Simulation summary

Q: What does DFT (PBE) give for BaCu₂Bi₂O₈ (R-3)?
A: The volume per atom is 16 Å3/atom.

Task: estimate the DFT (PBEsol) result for ordered Sn₀.₂₅Si₀.₇₅ (P3m1).
Answer: volume per atom 23 Å3/atom

Task: estimate the DFT (PBE) result for BaGa2As2 (P21/c).
Answer: volume per atom 27 Å3/atom
As measured, it has a volume of 25.62 Å³/atom (200 K, diffraction).

Q: What does DFT (LDA) give for Pb3Sn2Se4S (Cm)?
A: The volume per atom is 26 Å3/atom.

Q: What does PBE+D3(BJ) give for ordered InSe₀.₅S₀.₅ (R3m)?
A: The volume per atom is 27 Å3/atom.

Task: estimate the DFT (PBEsol) result for Ba₂TiSnO₆ (P4/mmm).
Answer: volume per atom 13 Å3/atom

Task: estimate the DFT (PBE) result for ordered Mg₀.₅Zn₀.₅Te (Pmc2₁).
Answer: volume per atom 32 Å3/atom

Q: What does r²SCAN+D3(BJ)-ATM give for Hg4Te3Se (P-43m)?
A: The volume per atom is 34 Å3/atom.

Q: What does PET-OMat-S (machine-learned potential) give for MnPBr (Pca2₁) (remark: not the ground state)?
A: The volume per atom is 17 Å3/atom.

Task: estimate the DFT (PBE) result for ordered Al₀.₅In₀.₅N (Cm).
Answer: volume per atom 13 Å3/atom

Task: estimate the SevenNet-0 (machine-learned potential) result for tetragonal tungsten(VI) oxide (P4/nmm).
Answer: volume per atom 14 Å3/atom
Experiment gives it a volume of 13.83 Å³/atom (diffraction).

Q: What does DFT (PBEsol) give for chalcopyrite magnesium silicon arsenide (I-42d)?
A: The volume per atom is 23 Å3/atom.

Q: What does DFT (PBEsol) give for Rb₂CdCl₄ (rubidium tetrachlorocadmate) (I4/mmm)?
A: The volume per atom is 31 Å3/atom.

Task: estimate the PET-OMat-S (machine-learned potential) result for PdNiGeSi (Pmc21).
Answer: volume per atom 14 Å3/atom

Task: estimate the PET-OMat-S+D3(BJ) (machine-learned potential) result for ordered Hf₀.₅Ti₀.₅S₂ (C2/c).
Answer: volume per atom 20 Å3/atom

Q: What does DFT (PBEsol) give for NbSiC₂ (R3m)?
A: The volume per atom is 12 Å3/atom.